Calculated properties

* Li$_2$KF$_3$ (100) surface in No. 139, 7.5 Å film: N12-SX theoretical direct band gap 7.681 eV
* NiY$_6$Br$_{10}$ in No. 2: MS-B86bl theoretical direct band gap 0.758 eV
* TlGeF$_2$Br in No. 11, two-dimensional crystal, 1 layer: HISS+SOC (remark: doubtful: the cell may not be fully relaxed) theoretical direct band gap 4.044 eV
* Cd$_5$SeTe$_4$ in No. 44: HISS theoretical direct band gap 1.689 eV, m$_h$* (harmonic average over directions) 0.274 m0; vs experimental value: Cd5SeTe4 (alloy, F-43m): band gap 1.43 eV (photoluminescence)